- manganese hafnium nitride (MnHf4N5) (I4/m, no. 87): r2SCAN meta-GGA largest local moment 3.94 μ_B, saturation magnetization 0.00 T, abs(P(EF)) 0.00 %, lowest energy among non-FM spin configurations, referenced to FM -45 meV per magnetic atom
- ZnBe3Te4 (I-42m): HSE06 hybrid DFT theoretical band gap 2.73 eV
- AgAl23Sn12Te12 (P1): HSEsol cell volume per atom 29.2 Å³/atom
- gallium aluminum oxide (GaAl3O6) (R3, no. 146): G0W0 from r²SCAN bandgap calculated with G0W0 8.12 eV; vs expt.: GaAl3O6 (alloy, R-3c): band gap = 7.88 eV (film, XPS energy-loss onset)
- beta-MoB2(10-14) slab (R-3m, no. 166): r2SCAN meta-GGA electron work function 4.76 eV
- TlCl (I41/amd): r²SCAN+rVV10 cell volume per atom 29.8 Å³/atom; vs expt.: TlCl (Pm-3m): volume = 29.68 Å³/atom (diffraction)
- titanium osmium silicide (TiOs3Si2) (P-3m1, no. 164): r2SCAN meta-GGA B0 306 GPa
- barium titanium tin oxide (Ba2TiSnO6) (Fm-3m, no. 225): r2SCAN meta-GGA B0 169 GPa
- white P (P-1, no. 2): HSE06 hybrid DFT theoretical lowest direct bandgap 3.79 eV; vs expt.: band gap = 1.9 eV (fibrous red phosphorus)
- Ca2SeS (Pmmn): evGW0 from r²SCAN minimum direct band gap (evGW0) 4.71 eV
- cubic YHO (F-43m): r2SCAN meta-GGA G-modulus 80 GPa, Young's modulus 200 GPa
- Nb2IrB3 (P-3m1): r2SCAN meta-GGA cell volume per atom 11.0 Å³/atom
- Sn2SiSe4(100) slab (P212121, no. 19): r²SCAN+rVV10 surface formation energy 0.22 J/m2
- copper niobium oxide (CuNbO3) (R3c, no. 161): r²SCANh formation energy per atom -2.12 eV/atom
- InGaN2 (Pmc21), (130) surface: r²SCAN+rVV10 surface formation energy 1.87 J/m2
- Ac2Se3 (Pnma): r2SCAN meta-GGA formation energy per atom -2.38 eV/atom
- Ti-Co-Al compound Ti2CoAl3 (P-4m2, no. 115): r2SCAN meta-GGA (remark: the magnetic order is undecided) magnetization M 0.00 μB per atom
- Na3H5Se4O16 (P-1): DD-RSH-CAM with spin-orbit coupling theoretical band gap 9.30 eV
- SnGe2Si (I-42d, no. 122), temperature: 300, doping: 20: a constant relaxation time in r²SCAN with spin-orbit coupling n-type Seebeck coefficient S (CRTA, n = 10²⁰ cm⁻³, T = 300 K) -114 uV/K, S (p-type, 10²⁰ cm⁻³, 300 K, constant τ) 84 uV/K
- RbAlAs2S5 (P1, no. 1), substitutional Ge impurity at the As site: the study of a defect (r²SCAN, against HSE06's band edges, with one trapped carrier's self-interaction removed) impurity formation energy for a Fermi level at the center of the band gap 0.81 eV
- cesium cadmium sulfide (Cs2Cd3S4) (Pnma, no. 62), neutral Cd monovacancy, Cd-rich regime: r²SCAN+rVV10 formation energy E_f 3.15 eV
- CrBO3 (Pnma, no. 62): r²SCAN+U, quasi-harmonic to first order αV/3 (300 K, r2SCAN+U) 4.5 ppm/K, average linear CTE (300–1000 K, r2SCAN+U) 6.1 ppm/K, Grüneisen γ (r²SCAN+U, 300 K) 0.95, (∂p/∂T)_V (300 K, r2SCAN+U) 2.61 MPa/K; vs expt.: CrBO3 (R-3c): linear thermal expansion coefficient = 6 10⁻⁶/K (powder, 295 to 903 K, high-temperature X-ray diffraction)
- La-Ni-Ir compound LaNi2Ir3 (P6/mmm, no. 191), (21-30) slab, ISPIN = 1: DFT (PBEsol) electron work function 3.99 eV
- RbGaGe4Se10 (I-4, no. 82): r²SCAN+rVV10 theoretical band gap 2.11 eV